Simulation summary

With MACE-MPA-0 (machine-learned potential), we obtain for Ti2MnCN2 (P3m1) an elastic constant C44 of 144.4 GPa.

Calculations on alpha-Ga2O3 (R-3c) (-3% equibiaxial strain in (0001)) with GFN1-xTB (tight binding) yield a volume per atom of 10 Å^3/atom. Measurements on unstrained Ga2O3 (C2/m) find a volume of 10.44 Å³/atom (273 K, diffraction).

Calculations on LiGaC (P63/mmc) with GGA-PBE yield a calculated bandgap of 1.1 eV.

With PET-OMat-S (machine-learned potential), we obtain for Si4Ti3V (Pmmm) (uniaxial strain ∥ [100]: -1.2%) an E(ε) − E(0) of 0.920 meV/atom and an applied uniaxial stress (σ > 0 for tension) of -1.762 GPa.

Calculations on ordered MgS0.625Se0.375 (P3m1) with GGA-PBEsol yield a calculated lowest direct bandgap of 2.575 eV.

With HSE06@PBE, we obtain for a sheet of GaN an electron affinity χ of 2.8 eV.

With r²SCAN, we obtain for Fe3O16P4V (Pm) a maximum site-projected spin moment of 4.150 Bohr magnetons.

With GGA-PBE, we obtain for antiperovskite CCdNi3 an electronic density of states near the Fermi level (within about 0.2 eV) of 0.841 states/eV per atom, a free-carrier plasma energy averaged over all directions of 3.320 eV and a ρ0λ averaged over transport directions of 12.11 10⁻¹⁶ Ω m².

Calculations on ordered Ge0.2Si0.8C (R3m) (+1.5% equibiaxial strain in (0001)) with GFN1-xTB (tight binding) yield an electron band mass of 0.49 m0.

Calculations on CdO2Sn (P4mm) with rev-vdW-DF2 yield a calculated density of 6.276 g cm⁻³, an average nearest-neighbour interatomic distance of 2.224 Å, a unit-cell edge length a of 3.973 Å, a cell length c of 4.411 Å and a mean O-site bond distance (CN = 4) of 2.227 Å.

Calculations on Ba3P (P63/mcm) (external pressure of 6 GPa) with GGA-PBEsol yield a softest optical mode frequency at q = 0 (negative if unstable) of -47.51 1/cm.

Calculations on InGaNAs (R3m) (+2% biaxial strain in the (11-20) plane, other dimensions held) with GGA-PBEsol (remark: doubtful) yield an E(ε) − E(0) of 7.085 meV/atom.